* La2Cu2Ti3O10 in Cmce, elements: metals: hybrid DFT (HSE06) lowest antisite pair formation energy 2.62 eV
* trigonal Au₃CuY₂Ca₂Si₄(01-11) surface in P-3m1, #164: DFT (r2SCAN) E_surf 1.1 J m-2
* tetragonal InCaN(111) surface in P4/nmm, #129: DFT (r2SCAN) E_surf 0.7 J m-2
* kesterite ZnCu₂GeS₄ in I-4, #82: DFT (r2SCAN) r2SCAN electronic dielectric constant 8.19; vs expt.: ZnCu2GeS4 (phase not stated): electronic permittivity 6.3 (Sellmeier extrapolation to infinite wavelength, spectroscopic ellipsometry)
* KGaP2 in P212121: hybrid DFT (HSE06) ΔEf -0.5 eV atom⁻¹
* tetragonal Zn₂Ir₄CoSiB₂ in P4/mbm, #127, hydrogen interstitial: DFT (r2SCAN) binding energy for single-H insertion -0.85 eV, volume change on inserting one H atom 3.4 Å³, Δμ_tot of the cell upon incorporation of a single H atom 0.02 μ_B
* Co4Sc3Cr2V3O16 in P2, (101) surface: DFT (r2SCAN) E_surf 1.6 J m-2
* Bi2CdO6 in P321: DFT (r2SCAN) ΔEf -1.0 eV atom⁻¹
* Sr5Hf2N6 in C2/m: DFT (r2SCAN) cell volume per atom 20 A^3/atom
* LiCu3O4 in P2/m: DFT (r2SCAN) ρ_calc 5.35 g/cm3, ΔE vs. competing phases 25 meV per atom, atomisation energy per atom 4.08 eV atom⁻¹, total DOS at the Fermi energy 0.26 per eV per atom
* Hf4WC5 in P63/mmc, dilute Cu solute: DFT (r2SCAN) solution energy of Cu 2.80 eV, Cu dissolution enthalpy under solute-saturated conditions 2.80 eV, ΔV_rel(Cu) 10.7 Å³, enthalpy of solution at saturation relative to that from the pure element 0.00 eV
* TlBO2 in P41: DFT (r2SCAN) shear modulus 14 GPa, Young's modulus (Y) 34 GPa
* trigonal InKB₂N₂ in P-3m1, #164: DFT (r2SCAN) net spin moment 0.0 μB/atom
* orthorhombic Zr₂Rb₃I₇ in Pmma, #51: hybrid DFT (HSE06) computed E_gap 1.2 eV
* rhombohedral Sn₂MnNiO₆ in R-3, #148, element: Mn: PBEsol+U+V mean linear-response U 6.61 eV, metal–ligand Hubbard ⟨V⟩ (LR) 0.81 eV, d character of the VBM (PBEsol+U+V) 24 %
* trigonal Pr₁₈LiCs₁₇S₃₆ in P3m1, #156: HSEsol (remark: 4f levels left out) computed E_gap 2.9 eV
* t-NbLaO₄: hybrid DFT (HSE06) cell volume per atom 14 A^3/atom; vs expt.: NbLaO4 (C2/c): volume 13.95 Å³/atom (diffraction)
* hexagonal Al₂InSb₃ in P6₃mc, #186: DD-r2SCANH with spin-orbit coupling computed E_gap 1.2 eV
* YThBe2Si2 in P-3m1: DFT (r2SCAN) shear modulus 91 GPa, Young's modulus (Y) 212 GPa
* triclinic RuHf₁₆Zn₁₅O₄₈ in P1, #1: hybrid DFT (HSE06) computed E_gap 3.4 eV
* Sr5NiPd2Zn2 in Cmcm, (010) surface: RPBE RPBE adsorption energy of H -0.35 eV
* trigonal ZnH₂O in P3m1, #156: DD-r2SCANH with spin-orbit coupling excess of the smallest direct bandgap over the fundamental bandgap at the DD-r2SCANH level 1.78 eV
* CaMgCl4 in I41/a, (103) surface: r2SCAN+rVV10 E_surf 0.4 J m-2
* Sr5ZrNb3Te6 in I4/mmm: DFT (PBEsol) ΔEf -1.2 eV atom⁻¹